AgCu3Nb6 (space group Amm2, #38), -0.75% biaxial strain in the (010) plane; r2SCAN meta-GGA; lattice constant a 4.654 Å; lattice constant b 4.718 Å; lattice constant c 14.60 Å; density 8.864 g/cm³; mean distance to the nearest neighbour 2.715 Å; shortest distance from Ag to its first shell of neighbours 2.641 Å
CoBa3O6 (space group C2/m, #12); HSE06 hybrid DFT; volume 15.9 Å³/atom
half-Heusler PtMgSb; HSE06 hybrid DFT; volume 20.6 Å³/atom
Cd2SrN2 (space group P-3m1, #164); r2SCAN+rVV10; volume 16.5 Å³/atom
zirconium orthogermanate (space group Cmmm, #65); r2SCAN+D3(BJ)-ATM; mean electronic relative permittivity 4.479; long-wavelength refractive index (mean over directions) 2.116
InRh3 (space group Pm-3m, #221), on the lattice of Pt3In; r2SCAN+SOC; density of states within about 0.2 eV of the Fermi level 1.143 states/eV per atom; mean Fermi velocity 2.816 10⁵ m/s
zinc(II) oxide (space group I4cm, #108), -1.5% biaxial strain in the (110) plane; GGA-PBEsol; calculated band gap 0.99 eV; vs lab value: unstrained ZnO (P63mc): band gap = 3.35 eV (300 K)
GaRh2Li (space group Fm-3m, #225); GAM; calculated band gap 0.00 eV
LaPtSb (space group F-43m); GGA-PBEsol; Poisson's ratio (Hill average) 0.347; longitudinal speed of sound in a polycrystal 3.796 km/s; transverse speed of sound in a polycrystal 1.838 km/s; elastic Debye temperature 208.2 K
IrSiGe (space group Pmn2_1, #31); DFT-LDA; volume 16.0 Å³/atom
8H-ZnS (space group P63mc), +1.6% biaxial strain in the (11-20) plane; DD-RSH-CAM; calculated band gap 3.86 eV; vs lab value: unstrained ZnS (8H, P63mc): band gap = 3.83 eV
beta1-AlCu3, +2% uniaxial strain along [001]; r2SCAN meta-GGA (remark: without LO-TO splitting); highest zone-center phonon frequency 301 cm-1
ordered LiCl0.5I0.5 (space group I-42d, #122); DFT-LDA (remark: doubtful: it includes the strain energy of another functional's geometry); formation energy -1.72 eV/atom
InV2HfC (space group P4/mmm, #123); DFT-LDA; density of states within about 0.4 eV of the Fermi level 0.902 states/eV per atom
TiAs (space group P-6m2), -1% biaxial strain in the (0001) plane; MACE-MPA-0 (machine-learned potential); lowest optical phonon at the zone centre (negative if imaginary) 200.9 cm⁻¹
barium sulphide (space group R3m, #160); r2SCAN meta-GGA; volume 32.9 Å³/atom; vs lab value: BaS (Fm-3m): volume = 32.58 Å³/atom (diffraction)